Computed values

According to r²SCAN, WGaAlO6 (space group P-31c, no. 163) has a density of 7.014 g/cm³, a mean distance to the nearest neighbour of 1.934 Å, a lattice constant a of 4.897 Å, a lattice constant c of 8.584 Å and a mean distance from the Al site to its 6 nearest neighbours of 1.942 Å.
At the HSEsol level, Pt3Fe4Mn (space group Pmm2, no. 25) (cell parameters taken from MnFe4Ni3) (remark: doubtful: the cell isn't fully relaxed) shows a magnetic moment of 2.18 μB per atom.
According to GAM, FeHg (space group P4/mmm, no. 123) (remark: not the ground state; doubtful) has a magnetic moment of 0.00 μB per atom.
As measured, WN (δ, WC-type, P-6m2) has a formation enthalpy of -0.127 eV/atom (298 K). At the MACE-MPA-0 (machine-learned potential) level, zinc-blende tungsten mononitride shows a formation energy of 0.10 eV per atom.
In experiments on unstrained TiO2 (Pbca), the volume is 10.72 Å³/atom (diffraction). According to GFN1-xTB (tight binding), brookite TiO2 (space group Pbca) (+0.75% biaxial strain in the (001) plane) has a volume of 9.7 Å³ per atom.
At the r²SCAN level, Ru2Co2Ni3 (space group Cmmm) (on the lattice of Fe2Co2Ni3) shows a density of states within about 0.2 eV of the Fermi level of 1.090 states/eV per atom, a spin polarisation near the Fermi level of -28.57 % and a largest spin moment on one atom of 2.015 μB.
At the SOGGA level, C2H7N3S2 (space group P-1, no. 2) (pressure: 3 GPa) (remark: doubtful: the cell may not be fully relaxed) shows a theoretical band gap of 1.34 eV.
According to MN15-L, Li2BaCrO4 (space group I-42m) (spins up-down-up-down) has a largest spin moment on one atom of 2.127 μB.
At the SevenNet-l3i5 (machine-learned potential) level, Ga6Cs (space group Pm-3m, no. 221) shows a lowest optical phonon at the zone centre (negative if imaginary) of -47.91 cm⁻¹.
According to GGA-PBEsol, Al2GaN2As (space group P3m1, no. 156) ((10-10) in-plane biaxial strain of +1.5%) has a density of states within about 0.4 eV of the Fermi level of 0.165 states/eV per atom, an energy relative to the unstrained cell of 4.946 meV/atom and a mean in-plane stress, positive in tension of 3.656 GPa.
At the PET-MAD-S 1.6 (machine-learned potential) level, Cu5Pd4 (space group C2/m, no. 12) shows a formation energy of -0.10 eV per atom.
At the r²SCAN level, ScCu5Au4 (space group C2/m) shows a mean distance from the Sc site to its 12 nearest neighbours of 2.773 Å.
At the PET-MAD-S 1.6+D3(BJ) (machine-learned potential) level, RhAuRb2F6 (space group Fm-3m, no. 225) shows a formation energy of -2.07 eV per atom.
According to AM05, argentous oxide (space group Pnma, no. 62) has a density of states within about 0.4 eV of the Fermi level of 0.247 states/eV per atom.
According to r²SCAN, Ge3AsO4F3 (space group R3, no. 146) (pressure: 8 GPa) has an electron effective mass of 0.77 electron masses.
At the HSE level, Zr3MnO (space group Cmcm, no. 63) shows a volume of 16.0 Å³ per atom.